Calculated properties

Calculations on ordered In₀.₈Ga₀.₂P₀.₆As₀.₄ (R3m, #160) ((0001)-plane biaxial strain: +2.4%) with PBE+D3 yield an average volume per atom of 27.4 Å3/atom. In experiments on NbLiO3 (R3c), the volume is 10.55 Å³/atom (diffraction). With r²SCAN, we obtain for ferroelectric NbLiO₃ (R3c, #161) an average volume per atom of 10.6 Å3/atom. Calculations on CrTiN₂ (P-3m1, #164) ((0001)-plane biaxial strain: -1%) with GGA-PBEsol yield an average volume per atom of 8.8 Å3/atom. Calculations on Sr2ScNbO6 (P4/mmm) with r²SCAN yield an average volume per atom of 13.4 Å3/atom. With GGA-PBEsol, we obtain for Ti₂PbSrO₆ (Amm2, #38) ((001)-plane biaxial strain: -2%) an average volume per atom of 12.4 Å3/atom. Calculations on rock-salt HfC (Fm-3m) with GGA-PBEsol yield an average volume per atom of 12.2 Å3/atom. With MACE-MPA-0+D3(BJ) (machine-learned potential), we obtain for AlGa₂N₃ (I-4m2, #119) an average volume per atom of 11.1 Å3/atom. With MACE-MPA-0+D3(BJ) (machine-learned potential), we obtain for PdCuNa₄F₈ (P-1, #2) ((001)-plane biaxial strain: +1.2%) an average volume per atom of 13.1 Å3/atom. Calculations on CaMnFeP2 (I-4m2) (-1% biaxial strain in the (001) plane) with GGA-PBE yield an average volume per atom of 14.7 Å3/atom. With GGA-PBE, we obtain for Ni₂PtPd (R-3m, #166) an average volume per atom of 13.5 Å3/atom. In experiments on CaCl2 (Pnnm), the volume is 28.09 Å³/atom (diffraction). With GGA-PBEsol, we obtain for CaCl₂ (Fm-3m, #225) an average volume per atom of 24.2 Å3/atom. With BLYP, we obtain for Bi₂Y (Cmcm, #63) an average volume per atom of 32.6 Å3/atom. With GFN1-xTB (tight binding), we obtain for ordered Sn₀.₅Ge₀.₅ (Pmma, #51) ([100] axis strained uniaxially by +0.8%) an average volume per atom of 28.3 Å3/atom. Experimentally, ZrSiO4 (I41/amd) has a volume of 10.90 Å³/atom (diffraction). With WC, we obtain for ZrSiO₄ (P-3m1, #164) an average volume per atom of 22.8 Å3/atom. Calculations on CdPb₄SeTe₄ (R3m, #160) with rev-vdW-DF2 yield an average volume per atom of 33.2 Å3/atom. Calculations on InAg₉Sb₂ (P-6m2, #187) with optB88-vdW yield an average volume per atom of 20.3 Å3/atom.